Computed values

According to SCAN, Y2ScGaN4 [R3m] has a calculated energy gap of 0.97 eV.

According to PET-MAD-S 1.6 (machine-learned potential), Sn3Ge4SeTe6 [Cm] has a mean atomic volume of 29.5 Å³/atom.

At the DFT-PBE level, Al4P2AsSb [P-42m] (remark: doubtful) shows a mean clamped-ion dielectric constant of 9.717 and a static refractive index n(0) averaged over directions of 3.117.

According to hybrid DFT (HSE06), WNb2VO8 [Pm] has a total magnetic moment per atom of 0.22 μ_B/atom.

According to DFT-PBE, Sc2YAlN4 [C2/m] (remark: without LO-TO splitting) has a highest phonon wavenumber at q = 0 (without LO–TO splitting) of 643 cm^-1.

At the GFN1-xTB (tight binding) level, GeSi4C5 [P3m1] shows a calculated smallest direct gap of 3.058 eV.

At the DFT (LDA) level, InGaN2 [P3m1] shows a calculated smallest direct gap of 0.450 eV. Experiment gives In0.5Ga0.5N (alloy, wurtzite, P63mc) a band gap of 1.75 eV (film, 295 K, optical absorption).

According to DFT-PBEsol, Cd3S2Se [P3m1] (remark: doubtful: it includes the strain energy of another functional's geometry) has a formation energy per atom of -0.58 eV per atom.